DFT results

crystal, space group, system, method, remark, result, measured
Co3Cu2, Immm, -, MEAM (force field), -, shear modulus (Hill average) 72.79 GPa; Young's modulus (Hill average) 191.0 GPa, -
AgIn4, I4/mmm, -, r2SCAN meta-GGA, -, volume 23.9 Å³ per atom, -
Ti4CoAl7, Imm2, "(001) biaxial strain, ε = -4.5%", GGA-PBE, -, lattice constant a 3.710 Å; lattice constant b 3.738 Å; lattice constant c 24.95 Å; density 4.216 g/cm³; mean distance to the nearest neighbour 2.638 Å; shortest distance from Ti to its first shell of neighbours 2.634 Å, -
ordered Sn0.1Si0.4Ge0.5, Imm2, -, GGA-PBEsol, -, volume 22.7 Å³ per atom, -
Zn2CdO3, Cmc21, -, GGA-PBE, -, lowest optical phonon at the zone centre (negative if imaginary) 72.58 cm⁻¹, -
ZrS2, -, nanosheet, GGA-PBEsol, without LO-TO splitting, highest zone-center phonon frequency 343 cm⁻¹, -
MgNb2O6, Pbcn, -, GGA-PBE, doubtful: it includes the strain energy of another functional's geometry, formation energy -2.71 eV per atom, "formation enthalpy = -2576 kJ/mol (powder, DSC heat of reaction of MgO with Nb2O5)"
NiAuSn8, C222, -, GGA-PBE, -, density of states within about 0.2 eV of the Fermi level 0.424 states/eV per atom, -
WReS4, -, "nanosheet, uniaxial Δa/a0 = +2% at fixed transverse dimensions, with a the shortest lattice vector", DFT-LDA, -, work function 4.50 eV, -
Sr2TiMoO6, I4/m, "(110) biaxial strain, ε = +1%", HSE06 hybrid DFT, -, net magnetic moment 0.20 μB per atom, -
1T-PdSe2, -, -, DFT-LDA, -, volume 18.7 Å³ per atom, PdSe2 (Pbca): volume = 21.20 Å³/atom (diffraction)
Mg4MnO5, I4/mmm, "(001) biaxial strain, ε = -2%", GGA-PBEsol, -, strain normal to the (001) plane 1.634 %, -